CaGeN (P4/nmm); HISS (remark: without LO-TO splitting); highest zone-center phonon: 795 cm-1
tetragonal Al2 As3 In2 Sb1 (#115); HSE06 hybrid DFT; volume: 27.0 Å³/atom
trigonal Al2 Co2 Si1 (#164), uniaxially strained by -1% along [0001]; vdW-DF3-opt2; density of states within about 0.2 eV of the Fermi level: 0.604 states/eV per atom; energy relative to the unstrained cell: 1.162 meV/atom; uniaxial stress, positive in tension: -2.705 GPa
orthorhombic As4 Ga3 In2 Sb1 (#44); DFT (PBEsol); computed band gap: 0.00 eV
orthorhombic In1 Zn2 (#59); DFT-LDA; formation energy: 0.14 eV/atom
orthorhombic As1 Bi1 K2 Na4 (#25); HSE06 hybrid DFT (remark: doubtful: the gap is so narrow that the bands may be inverted); electron effective mass: 0.07 m_e
trigonal C2 Hf1 N1 Zr2 (#164); r2SCAN meta-GGA; density: 8.792 g/cm³; mean distance to the nearest neighbour: 2.310 Å; lattice constant a: 3.288 Å; lattice constant c: 8.046 Å; mean distance from the Hf site to its 6 nearest neighbours: 2.333 Å
rhombohedral P1 Si1 (#166); r2SCAN+D3(BJ); formation energy: -0.17 eV/atom [observed: P1 Si1 (Cmc21): formation enthalpy -62 kJ/mol (298 K, relative to white phosphorus)]
post-perovskite MgGeO3, (100) plane strained biaxially by +1%, remaining dimensions unchanged; r2SCAN meta-GGA; computed band gap: 3.52 eV [observed: unstrained MgGeO3 (Pbca): optical gap 5.68 eV (polycrystal, 295 K, diffuse reflectance)]
trigonal Ga1 Si5 (#164); DFT-LDA; volume: 14.7 Å³/atom
tetragonal Ca1 Ge1 Te2 (#123); PET-MAD-S 1.6 (machine-learned potential); lowest optical phonon at the zone centre (negative if imaginary): -120.1 cm⁻¹
cubic Au1 Ga1 Zr1 (#216); r2SCAN meta-GGA; electron effective mass: 0.45 m_e
Co2AgAl2 (C2/m); DFT-LDA; magnetic moment: 0.42 μB/atom
BaCaSiBi (Pmmm); PET-OMAD-S (machine-learned potential); lowest optical phonon at the zone centre (negative if imaginary): 56.62 cm⁻¹
Be2PN3 (Cmc21), -0.75% uniaxial strain along [001]; r2SCAN meta-GGA (remark: without LO-TO splitting); highest zone-center phonon: 1029 cm-1
tetragonal Ge1 In2 N4 Sn1 (#121); DFT (PBEsol) (remark: without LO-TO splitting); highest zone-center phonon: 643 cm-1
orthorhombic Li2 Na1 Rh3 Sn3 Zr3 (#44), 3 GPa; HSE06 hybrid DFT; computed band gap: 1.78 eV
orthorhombic Ir1 Si2 Ti1 (#26); HSE06 hybrid DFT; density of states within about 0.2 eV of the Fermi level: 0.423 states/eV per atom
rhombohedral ordered Sc0.5Al0.5N (#166), ε = -2.4% along [11-20], all other strain components zero; r2SCANh; computed band gap: 1.77 eV
tetragonal C4 Hg1 Mg1 N4 S4 (#82); vdW-DF3-opt1 (remark: doubtful: it relaxed to a cell whose proportions differ from the given one's by over 8%); hole mass (harmonic mean over directions): 2.754 m_e
NaCuSe (Cmcm), at 8 GPa; r2SCAN+D3(BJ)-ATM; lowest optical phonon at the zone centre (negative if imaginary): 47.06 cm⁻¹; mean electronic relative permittivity: 7.012; long-wavelength refractive index (mean over directions): 2.648
monoclinic As3 P1 Se6 (#6), at the lattice parameters of As3PTe6; HSE12s; computed band gap: 0.60 eV
trigonal Cd1 Mg1 S1 Se1 (#156), (0001) plane strained biaxially by +1%; r2SCAN meta-GGA; energy relative to the unstrained cell: 1.414 meV/atom; mean in-plane stress, positive in tension: 0.869 GPa
tetragonal Al2 Fe1 Ir2 Pd1 Ti2 (#115), (001) plane strained biaxially by +2%; DFT (PBEsol); volume: 13.8 Å³/atom